First-principles data

1. orthorhombic OsMnO4 (Cmmm, No. 65): PBEsol D(E) averaged from about 0.2 eV below to about 0.2 eV above E_F 0.519 states/eV per atom, spin polarization near the Fermi level -5.43 %, largest atomic spin magnetic moment 2.303 μB
2. tetragonal ordered In0.5Ga0.5Te (I4/mcm, No. 140), +2.4% biaxial strain in the (001) plane: CHGNet 0.3.0 (machine-learned potential) lowest zone-center optical phonon frequency (negative if imaginary) -38.62 cm⁻¹
3. monoclinic WMoS2Se2 (Pm, No. 6): PBE+D3(BJ) enthalpy of formation -0.80 eV atom⁻¹
4. hexagonal BaS (P6_3/mmc, No. 194), +2.4% uniaxial strain along [1-100]: PBEsol E_strain 2.956 meV per atom, stress along the uniaxial loading direction (positive for tension) 1.311 GPa
5. ordered HfS1.5Se0.5, 2D slab, +3% uniaxial strain in its plane, at right angles to a shortest lattice vector: PBE length of lattice vector a 3.656 Å, lattice constant b 6.549 Å, mean nearest-neighbor separation 2.573 Å, out-of-plane distance between the outermost atoms 3.020 Å, shortest S–neighbor distance in the first coordination shell 2.544 Å, distance from S to its farthest first-shell neighbor 2.583 Å
6. alpha-GeSe: HSEsol computed E_gap 1.08 eV; vs measured: band gap 1.16 eV (orthorhombic)
7. rhombohedral Sb2Te3 (R-3m, No. 166): PBE+D3(BJ) mass per unit volume 6.638 g/cm³, mean nearest-neighbor separation 3.036 Å, length of lattice vector a 4.277 Å, length of lattice vector c 29.67 Å, mean bond length between the Sb site and its 6 nearest neighbours 3.079 Å; vs measured: density 6.5 g/cm³ (300 K), a = 4.267, c = 30.451 Å (Bi2Te3-type rhombohedral, 300 K, hexagonal setting, neutron powder diffraction)
8. monoclinic Ga5AlP3As3 (Cm, No. 8), -1% uniaxial strain along [100]: PBEsol harmonic average of the effective mass of holes over crystal directions 0.173 m₀, E_strain 0.606 meV per atom, stress along the uniaxial loading direction (positive for tension) -0.899 GPa
9. monoclinic Au2CoSn (C2/m, No. 12), at 0.5 GPa: PBEsol mean atomic volume 17.2 Å³ per atom
10. monoclinic CrTaTe4 (P2/m, No. 10), -2% uniaxial strain along [010]: LDA D(E) averaged from about 0.2 eV below to about 0.2 eV above E_F 0.398 states/eV per atom, spin polarization near the Fermi level -6.25 %, largest atomic spin magnetic moment 2.649 μB
11. trigonal In3GaTeSe3 (P3m1, No. 156), at 0.5 GPa: PBE+D3(BJ) lowest zone-center optical phonon frequency (negative if imaginary) 16.17 cm⁻¹
12. rock-salt ScN (Fm-3m), +1% uniaxial strain along [001]: PBE mass per unit volume 4.256 g/cm³, mean nearest-neighbor separation 2.248 Å, shortest Sc–neighbor distance in the first coordination shell 2.248 Å, distance from Sc to its farthest first-shell neighbor 2.276 Å, mean lateral strain ε_lat -0.206 %; vs measured: unstrained ScN (cubic, Fm-3m): density 4.21 g/cm³ (theoretical density)